Simulation summary

Calculations on Ga2Al3P3Sb2 in Imm2 with DFT (r2SCAN) yield a direction-averaged hole mass m_h (harmonic mean) of 0.339 m_e.
Calculations on YAgSeTe in R-3m with DFT (r2SCAN) yield a volume of 27 Å³/atom.
With DFT (r2SCAN), we obtain for ZrSn2 in I4/mcm a volume of 27 Å³/atom.
With hybrid DFT (HSE06), we obtain for Cu3Au-type NbIr3 a lowest optical phonon frequency at Γ (imaginary shown as negative) of 143.5 cm-1.
Calculations on Sn2PtS3Se3 in P3m1 (-2.4% [0001] uniaxial strain) with PET-OMat-S+D3(BJ) (machine-learned potential) yield a lowest optical phonon frequency at Γ (imaginary shown as negative) of 29.34 cm-1.
Experiment gives unstrained MgGeO3 (R-3) a highest zone-centre phonon of 719 cm⁻¹ (powder, 293 K, Raman spectroscopy). Calculations on MgGeO3 in P21/m (+1.2% biaxial strain in the (001) plane) with SevenNet-0+D3(BJ) (machine-learned potential) (remark: without LO-TO splitting) yield a maximum zone-center phonon frequency (no LO-TO splitting) of 829 cm-1.
Calculations on PdCuS2 in Pmna (in the PtCuS2 lattice) with MS-PBEl yield a density of states N(E) averaged over approximately E_F ± 0.2 eV of 0.281 states/eV per atom.
With DFT (r2SCAN), we obtain for In3AlSbAs3 in R3m (remark: doubtful: the gap is so narrow that the bands may be inverted) a CBM effective mass of 0.02 m_e.
With DFT (PBEsol), we obtain for Hg3SSe2 in Cmc21 a formation enthalpy of -0.2 eV per atom.
With DFT (PBEsol), we obtain for Ca2SnSe3 in P-3m1 (remark: doubtful) a static k value of 25.
With DFT (r2SCAN), we obtain for InGa2Al2As5 in I-4m2 (remark: without LO-TO splitting) a maximum zone-center phonon frequency (no LO-TO splitting) of 384 cm-1.
Calculations on ordered Mg0.2Zn0.8Se in I-4 with DFT (r2SCAN) yield a static k value of 9.
With PET-OMat-S (machine-learned potential), we obtain for Mg5AsP7 in Cm a Voigt–Reuss–Hill shear modulus of 43.53 GPa, a Hill-averaged Young's modulus of 105.1 GPa, a Voigt-Reuss-Hill Poisson ratio ν_VRH of 0.207, an isotropic aggregate V_P of 6.492 km s⁻¹, a speed of sound (shear waves, polycrystal) of 3.944 km s⁻¹ and an elastic Debye temperature θ_D of 487.4 K.
Calculations on PdNi2Ga in P4/mmm with MACE-MPA-0 (machine-learned potential) (remark: without LO-TO splitting) yield a maximum zone-center phonon frequency (no LO-TO splitting) of 232 cm-1.
Calculations on AlNbO4 in Pnc2 with G0W0+BSE yield an E_b^exc of the direct-exciton ground state of 1.069 eV, a spectral position of the lowest-energy bright exciton of 4.594 eV and an index of refraction at 589 nm (excitons included) of 2.140.
With hybrid DFT (HSE06), we obtain for FeAlGe in P4/nmm (applied [110]–[001] shear of +6.75%) a lowest optical phonon frequency at Γ (imaginary shown as negative) of 154.8 cm-1.
Experiment gives CrFeCoGe (F-43m) a saturation moment per atom of 0.7625 μB (polycrystal, 1.8 K, VSM). With DFT (LDA), we obtain for quaternary Heusler CrFeCoGe a net spin moment of 0.8 Bohr magnetons per atom.
Calculations on In2AlN3 in P3m1 with revM11 yield a theoretical band gap E_g of 6.8 eV.
Calculations on Cu5In in P-62m with DFT (r2SCAN) yield a ρλ product along [001] of 7.325 10⁻¹⁶ Ω m².
In the lab, CdS (P63mc) shows a band gap of 2.5 eV (wurtzite, bulk). Calculations on wurtzite CdS in P63mc with B3LYP yield a theoretical band gap E_g of 2.5 eV.
In experiments on PtCoO2 (R-3m), the highest zone-centre phonon is 728 cm⁻¹ (delafossite, A1g, highest of Raman-active modes only, Raman scattering). With hybrid DFT (HSE06), we obtain for PtCoO2 delafossite (remark: without LO-TO splitting) a maximum zone-center phonon frequency (no LO-TO splitting) of 776 cm-1.
Calculations on Ga2SeTe2 in Imm2 with DFT (r2SCAN) (remark: without LO-TO splitting) yield a maximum zone-center phonon frequency (no LO-TO splitting) of 265 cm-1.
With optB88-vdW, we obtain for Ni3SnN in Pm-3m ((111) in-plane biaxial strain of -3%) a volume of 12 Å³/atom.
With MACE-MPA-0 (machine-learned potential), we obtain for Sc3LuO6 in P3m1 (remark: without LO-TO splitting) a maximum zone-center phonon frequency (no LO-TO splitting) of 601 cm-1.